Simulation summary

1. Hf3SnS4Se4 in P3m1, Sb atom occupying a S lattice site (site 2 of 4), substituted fraction x = 1/12: r2SCAN+D3(BJ) lattice parameter a 3.714 angstrom, lattice parameter c 23.96 angstrom, average bond length at the dopant site (3 nearest neighbors) 2.883 angstrom, relative change in volume per atom -0.051 %
2. Fr2ZnF4 in I4/mmm: r²SCAN lattice parameter a 4.328 angstrom, lattice parameter c 14.92 angstrom
3. CoPd8 in I4/mmm: r²SCAN lattice parameter a 8.243 angstrom, lattice parameter c 3.879 angstrom
4. YScSb2 in R-3m, Ge atom occupying a Sb lattice site, substituted fraction x = 1/14: r²SCAN lattice parameter a 4.260 angstrom, lattice parameter c 20.86 angstrom, average bond length at the dopant site (6 nearest neighbors) 2.886 angstrom, relative change in volume per atom -1.127 %
5. MoRh2Al in P4/mmm: r²SCAN lattice parameter a 2.823 angstrom, lattice parameter c 6.949 angstrom, ρ 9.854 g/cc, average nearest-neighbour interatomic distance 2.604 angstrom, separation of the closest pair of atoms 2.559 angstrom
6. Fe5Si3 in P63/mcm, Pd substituting for Fe (15-fold site), 1 in 20: r²SCAN lattice parameter a 6.729 angstrom, lattice parameter c 4.673 angstrom, average bond length at the dopant site (15 nearest neighbors) 2.735 angstrom, relative change in volume per atom 1.050 %
7. ordered Sb2Se1.5Te1.5, Ge atom occupying a Sb lattice site (site 2 of 4) in a sheet, substituted fraction x = 1/8: r²SCAN lattice parameter a 4.115 angstrom, unit-cell parameter b 7.120 angstrom, distance between the outermost atomic planes 7.197 angstrom, average bond length at the dopant site (6 nearest neighbors) 2.927 angstrom, change in the in-plane area per atom -2.459 %
8. ordered Sr0.25Ca0.75Cu in P3m1: r²SCAN lattice parameter a 4.164 angstrom, lattice parameter c 14.80 angstrom
9. 3R beta-CuCNS, Ge atom occupying a Cu lattice site, substituted fraction x = 1/16: r²SCAN lattice parameter a 3.823 angstrom, lattice parameter c 16.51 angstrom, avg. dopant–NN distance 1.903 angstrom, relative change in volume per atom 2.698 %
10. VRh3 in Pm-3m: r²SCAN lattice parameter a 3.779 angstrom, ρ 11.07 g/cc, average nearest-neighbour interatomic distance 2.672 angstrom, mean interatomic distance between vanadium and its 12 nearest neighbouring atoms 2.672 angstrom [measured: a = 3.795 Å (L1_2)]
11. Pd3AsSe in C2/m: r²SCAN lattice parameter a 15.37 angstrom, unit-cell parameter b 3.596 angstrom, lattice parameter c 6.514 angstrom, ρ 8.774 g/cc, average nearest-neighbour interatomic distance 2.461 angstrom, ∠(a, c) of the conventional cell 95.81 degrees
12. Pt6GaGe in I-42m: r²SCAN lattice parameter a 5.519 angstrom, lattice parameter c 7.956 angstrom
13. Cu2HgSnSe3Te in Cm: r²SCAN lattice parameter a 8.439 angstrom, unit-cell parameter b 8.429 angstrom, lattice parameter c 7.186 angstrom
14. Ag2CuInS4 in I-4: r²SCAN lattice parameter a 5.687 angstrom, lattice parameter c 10.88 angstrom
15. ordered In0.5Al0.5As0.625Sb0.375 in Cm, S atom occupying an As lattice site (site 3 of 5), substituted fraction x = 1/10: r²SCAN lattice parameter a 28.13 angstrom, unit-cell parameter b 4.287 angstrom, lattice parameter c 7.442 angstrom, average bond length at the dopant site (4 nearest neighbors) 2.656 angstrom, relative change in volume per atom 0.251 %
16. ordered In0.25Al0.75P0.5As0.5 in R3m, Se atom occupying a P lattice site (site 3 of 4), 25% Se doping: r²SCAN lattice parameter a 4.012 angstrom, lattice parameter c 81.37 angstrom, average bond length at the dopant site (4 nearest neighbors) 2.688 angstrom, relative change in volume per atom 2.925 %
17. CaRuO4 in I41/amd: r²SCAN lattice parameter a 7.363 angstrom, lattice parameter c 6.513 angstrom
18. CaNi4AsP2 in P4/mmm, S atom occupying a P lattice site, substituted fraction x = 1/8: r²SCAN lattice parameter a 3.888 angstrom, lattice parameter c 7.381 angstrom, average bond length at the dopant site (5 nearest neighbors) 2.407 angstrom, relative change in volume per atom 1.209 %
19. Ti5Co2 in C2/c: r²SCAN lattice parameter a 13.65 angstrom, unit-cell parameter b 5.577 angstrom, lattice parameter c 5.618 angstrom
20. TiIn7As5Sb3 in Cm, close pair: r²SCAN lattice parameter a 12.52 angstrom, unit-cell parameter b 8.854 angstrom, lattice parameter c 18.56 angstrom, d_min(Ti–Ti) 3.577 angstrom
21. TaPd in P4/nmm, Mn atom occupying a Pd lattice site, substituted fraction x = 1/16: r²SCAN lattice parameter a 3.270 angstrom, lattice parameter c 6.097 angstrom, average bond length at the dopant site (14 nearest neighbors) 2.912 angstrom, relative change in volume per atom -0.567 %
22. Zn8S3Se2Te3 in Pm: r²SCAN lattice parameter a 7.015 angstrom, unit-cell parameter b 4.063 angstrom, lattice parameter c 13.45 angstrom
23. Ti3NTe in Cmcm: r²SCAN lattice parameter a 3.367 angstrom, unit-cell parameter b 11.14 angstrom, lattice parameter c 8.019 angstrom
24. NpAl4 in Imma: GGA-PBEsol (remark: not the ground state) lattice parameter a 4.396 angstrom, unit-cell parameter b 6.043 angstrom, lattice parameter c 13.72 angstrom, ρ 6.288 g/cc, average nearest-neighbour interatomic distance 2.760 angstrom, separation of the closest pair of atoms 2.603 angstrom [measured: a = 4.42 Å (X-ray diffraction, on the paper's own axes), density = 6.037 g/cm³ (X-ray density)]